First-principles data

YAlN2 (space group R-3m), (11-20) surface, 6.4 Å film
functional: DFT-LDA
remark: doubtful: it includes the strain energy of another functional's geometry
specific surface energy: 1.91 J/m²

rhombohedral Bi3AsAl4O12 (space group R3m, No. 160)
functional: MACE-MPA-0 (machine-learned potential)
stiffness matrix element C44: 20.07 GPa
largest normal-mode wavenumber at the simulation cell's Brillouin-zone center: 682.5 cm^-1
BiAlO3–AsAlO3 mixing energy (R3m endmembers as reference): 5.927 meV per atom
isotropic Poisson ratio (VRH): 0.353
longitudinal sound velocity vl (polycrystalline): 4.756 km/s
transverse acoustic velocity vT in polycrystalline form: 2.265 km/s

GeSi3O8 (space group C2/m), neutral O vacancy (site 1 of 3), 36-atom cell, from the pure elements
functional: DFT (PBEsol)
energy of formation: 5.37 eV

trigonal Ag5Pb2O6 (space group P-31m, No. 162), substitutional Al impurity at the Pb site (Al_{Pb}), 16.7% Al
functional: DFT (PBE)
density of states N(E) averaged over approximately EF ± 0.4 eV: 0.098 states/eV per atom

monoclinic Mo4SSeTe6 (space group Pm, No. 6), substitutional In impurity at the Mo site (In_{Mo}) (site 1 of 4), 1 in 8
functional: rev-vdW-DF2
remark: doubtful
substitution energy E_sub: 2.55 eV

3R-niobium(IV) selenide
functional: DFT-LDA
enthalpy of formation: -0.89 eV atom⁻¹

CrB-type calcium monosilicide(001) surface, 5.8 Å film
functional: r²SCAN+D3(BJ)
theoretical band-gap energy: 0.00 eV

rhombohedral ordered KCl0.5Br0.5(11-20) surface (space group R-3m, No. 166), 6.6 Å film
functional: DFT-LDA
mean nearest-neighbour (NN) spacing: 3.047 Å
distance between the top and bottom atomic planes of the slab: 4.540 Å
minimum nearest-neighbour distance: 3.012 Å

wurtzite boron monoarsenide (space group P6_3mc, No. 186), neutral interstitial H atom (H_{i}), 36-atom cell, As-rich
functional: DFT (PBEsol)
remark: doubtful: it includes the strain energy of another functional's geometry
energy of formation: 1.96 eV

YScCl6 (space group R3)
functional: PBE+D3(BJ)
enthalpy of formation: -2.36 eV atom⁻¹

hcp Mg (space group P63/mmc)
functional: DFT-LDA
cell volume per atom: 21.7 Å³/atom
observed: volume = 23.79 Å³/atom (diffraction)

monoclinic Ni3Te2(010) surface (space group P2_1/m, No. 11), 11.5 Å film
functional: DFT (PBE)
density of states N(E) averaged over approximately EF ± 0.2 eV: 0.931 states/eV per atom

VSnS2Se2, nanosheet
functional: PW91
density of states N(E) averaged over approximately EF ± 0.4 eV: 0.562 states/eV per atom
DOS spin polarization near EF: 53.07 %
largest on-site spin moment: 0.953 μB

3C-carborundum
functional: DFT (PBEsol)
cell volume per atom: 10.3 Å³/atom
observed: volume = 10.35 Å³/atom (diffraction)

H2NiO2 (space group P-3m1), sheet, 4 layers
functional: rev-vdW-DF2
VBM depth below vacuum: 2.60 eV

monoclinic ordered Ta0.4Nb0.6N (space group C2, No. 5), substitutional As impurity at the N site (As_{N}) (site 1 of 3), 6.67% As
functional: DFT (PBE)
theoretical electronic gap between occupied and empty levels: 0.000 eV

tetragonal HfTiNbN3 (space group I4mm, No. 107), neutral Nb on the Ti site (Nb_{Ti}), 30-atom cell
functional: WC
density of states N(E) averaged over approximately EF ± 0.4 eV: 0.349 states/eV per atom

Ta5WC6 (space group Cmmm)
functional: DFT (PBE)
enthalpy of formation: -0.52 eV atom⁻¹

trigonal PtSeTe (space group P3m1, No. 156), substitutional Cr impurity at the Pt site (Cr_{Pt}), 1 in 9
functional: rev-vdW-DF2
lattice parameter along the a axis: 3.916 Å
c: 5.128 Å
⟨dNN⟩ (dopant site, 6-fold coordination): 2.597 Å
atomic volume change ΔΩ/Ω0: 0.211 %

cubic Mn (manganese metal) (space group P4_132, No. 213)
functional: DFT-LDA
density of states N(E) averaged over approximately EF ± 0.4 eV: 1.417 states/eV per atom

galena (lead sulphide) (space group Fm-3m, No. 225), (001) surface, 8.9 Å film
functional: HSE06@PBE
VBM depth below vacuum: 4.67 eV
observed: PbS (Fm-3m): ionisation energy = 5 eV (photoemission threshold)

Al3PAs2 (space group P3m1)
functional: HSE06@PBE
theoretical max. energy gap near EF: 2.060 eV
theoretical electronic gap between occupied and empty levels: 2.060 eV

trigonal Au3In2Ga4 (space group P-3m1, No. 164)
functional: MACE-MPA-0 (machine-learned potential)
polycrystalline shear modulus in the Voigt-Reuss-Hill approximation: 13.39 GPa
Young's modulus (Voigt–Reuss–Hill average): 37.41 GPa
stiffness matrix element C11: 81.92 GPa
stiffness matrix element C12: 51.61 GPa
stiffness matrix element C13: 49.53 GPa
stiffness matrix element C33: 81.97 GPa

CoNiGeSi (space group P21), (001) surface, 4.5 Å film
functional: DFT (PBE)
work function φ: 4.58 eV